How well do first-principles methods describe C7H11Cl3O (P-1)?

Volume. Calculations give 10.59 Å³/atom with r²SCAN+rVV10. In the lab it is 11.51 Å³/atom (180 K, diffraction).